DFT results

Crystal & Space group & Case & Functional & Remark & Result & observed \\
\hline
ordered SnS$_{0.6}$Se$_{1.4}$ & #8 & two-dimensional crystal, layer count 1 & HSE06@PBE & doubtful & electron affinity (EA) 5.04 eV & - \\
ordered MoS$_{1.5}$Se$_{0.5}$ & #12 & two-dimensional crystal, N = 2 layers & r2SCAN+D3(BJ) & - & ionization energy 5.84 eV & - \\
InF3 & R-3c & - & PW91 & - & average volume per atom 16.0 Å3/atom & volume = 15.19 Å³/atom (diffraction) \\
AlIn$_{2}$PAs$_{2}$ & #8 & - & PBE & - & minimum distance between any two atoms 2.377 Å & - \\
Pd$_{4}$LaSrAs$_{4}$ & #12 & - & PBEsol & - & DOS within ~0.2 eV of E$_{F}$ 0.380 states/eV per atom & - \\
wurtzite cadmium(II) selenide & #186 & - & BLYP+D3(BJ) & - & average volume per atom 29.1 Å3/atom & volume = 28.05 Å³/atom (diffraction) \\
YCl (yttrium monochloride) & - & S replacing Cl in a sheet, 25% S-doped & r2SCAN & doubtful & workfunction 3.80 eV & - \\
Al5InGa2N8 & Cm & - & LDA & - & hole effective mass (harmonic mean over directions) 0.583 mₑ & - \\
NbSSe & #160 & two-dimensional crystal, layer count 1 & PBE+D3(BJ) & - & avg. NN distance r$_{NN}$ 2.510 Å; thickness between the outermost atoms 3.243 Å; a-axis lattice constant 3.371 Å & - \\
NiAs$_{2}$ (nickel diarsenide) & #225 & - & PBE & - & Poisson's ratio (Voigt–Reuss–Hill average) 0.382; isotropic aggregate V$_{P}$ 4.696 km/s; polycrystalline transverse sound velocity 2.051 km/s; Debye temperature Θ$_{D}$ from the average sound velocity 269.2 K & - \\
ordered AlP$_{0.5}$As$_{0.5}$ & #160 & (11$\bar{2}$0) face, slab thickness = 9.9 Å & r2SCAN & - & ionization energy 5.77 eV & - \\
SiC (carborundum) & #194 & neutral C-site vacancy, 48-site supercell & GFN1-xTB (tight binding) & - & DOS within ~0.4 eV of E$_{F}$ 0.113 states/eV per atom & - \\
Cu$_{2}$RhZr$_{3}$ & #65 & (100) face, slab thickness = 6.8 Å & PBE & - & workfunction 3.82 eV & - \\
PdPt & #141 & (110) face, slab thickness = 5.6 Å & PBE & - & DOS within ~0.2 eV of E$_{F}$ 2.283 states/eV per atom & - \\
ordered CoNiAs$_{0.5}$P$_{1.5}$ & #25 & - & PBEsol & - & mean separation ⟨d⟩ between phosphorus and its 6 closest neighbors 2.305 Å & - \\
rock-salt AlAs & Fm-3m & (001) surface, 10.5 Å film & r2SCAN+D4 & - & DOS within ~0.2 eV of E$_{F}$ 0.348 states/eV per atom & - \\